| Crystal | Space group | System | Method | Remark | Result | experimental value |
|---|---|---|---|---|---|---|
| lanthanum zirconium oxide pyrochlore | - | ruthenium dopant on a zirconium site, 1 out of 8 | HSE12 | - | theoretical largest energy gap near the Fermi level 2.883 eV; theoretical electronic gap between occupied and empty levels 2.883 eV; net μ_spin per cell 2 μB; maximum local spin moment 1.446 μB | - |
| 24R-carborundum | - | cadmium dopant on a silicon site (site 1 of 8), 4.17% Cd substitution | HSE | - | theoretical largest energy gap near the Fermi level 1.052 eV; theoretical electronic gap between occupied and empty levels 0.127 eV; net μ_spin per cell 2 μB; maximum local spin moment 0.320 μB | undoped SiC (24-layer polytype, R3m): band gap 2.73 eV (optical) |
| YAgSSe | R-3m | phosphorus dopant on a sulfur site, 1 out of 8 | PBEsol0 | doubtful | theoretical largest energy gap near the Fermi level 1.371 eV | - |
| Mg2Cd3Zn3O8 | Pm | neutral magnesium self-interstitial, calculated in a cell of 32 atoms | HSE | - | theoretical largest energy gap near the Fermi level 1.312 eV; theoretical electronic gap between occupied and empty levels 1.312 eV | - |
| ZrTi2SiO8 | Cmmm | neutral O vacancy (next to 1 Si and 2 Ti), 48-atom cell | EV93 | doubtful: the moment doesn't fit the electron count, so bands are partly filled on this k-mesh | theoretical largest energy gap near the Fermi level 2.044 eV; theoretical electronic gap between occupied and empty levels 0.000 eV | - |
| Bi6MoO12 | R-3 | - | DD-r2SCANH | - | theoretical largest energy gap near the Fermi level 3.208 eV; theoretical electronic gap between occupied and empty levels 3.208 eV | - |
| Na2PbI4 | Cmmm | Sr substituting for Pb, 1 in 4 | r²SCAN | - | theoretical largest energy gap near the Fermi level 3.327 eV; theoretical electronic gap between occupied and empty levels 3.327 eV | - |
| Ca3Mn2O7 | Cmc21 | - | r2SCANh | not the ground state | theoretical largest energy gap near the Fermi level 1.763 eV; theoretical electronic gap between occupied and empty levels 1.763 eV; maximum local spin moment 2.659 μB | band gap 1.29 eV (polycrystal, 295 K, diffuse reflectance) |
| W4STe7 | Pm | - | GW (G0W0 from r2SCAN) | - | theoretical largest energy gap near the Fermi level 1.016 eV; theoretical electronic gap between occupied and empty levels 1.016 eV | - |
| Ga5AlAs2Sb4 | Cm | neutral Ga-on-As antisite (next to 4 Ga), 36-atom cell | r2SCAN+D4 | - | theoretical largest energy gap near the Fermi level 0.327 eV; theoretical electronic gap between occupied and empty levels 0.000 eV | - |
| SrGa4O7 | C2/c | tin dopant on a gallium site (site 1 of 2), 1 out of 8 | HSE | - | theoretical largest energy gap near the Fermi level 3.679 eV; theoretical electronic gap between occupied and empty levels 0.000 eV | - |
| silicon(IV) oxide | P1 | bromine dopant on an oxygen site (site 3 of 8), 1 out of 32 | r²SCAN | doubtful | theoretical largest energy gap near the Fermi level 2.588 eV | undoped SiO2 (phase not stated): band gap 9.0 eV (300 K) |
| Ba2ZnTe2F2 | P-4m2 | Ca substituting for Zn, 1 in 4 | Hartree-Fock+SOC | - | theoretical largest energy gap near the Fermi level 7.977 eV; theoretical electronic gap between occupied and empty levels 7.977 eV | - |
| beta-indium(II) selenide | - | tantalum dopant on an indium site, 1 out of 16 | HSE06+D3(BJ) | doubtful | theoretical largest energy gap near the Fermi level 0.604 eV | InSe (P63/mmc): band gap 1.34 eV (as the energy of the lowest free exciton, at 17 K, by optical absorption, on a single crystal) |
| β-diarsenic tritelluride | - | - | r²SCAN | - | theoretical largest energy gap near the Fermi level 0.269 eV; theoretical electronic gap between occupied and empty levels 0.269 eV | As2Te3 (amorphous): optical gap 0.83 eV (300 K, liquid quenched) |
| thallium trichlorostannate | P-1 | - | DD-PBE0 | - | theoretical largest energy gap near the Fermi level 4.096 eV; theoretical electronic gap between occupied and empty levels 4.096 eV | - |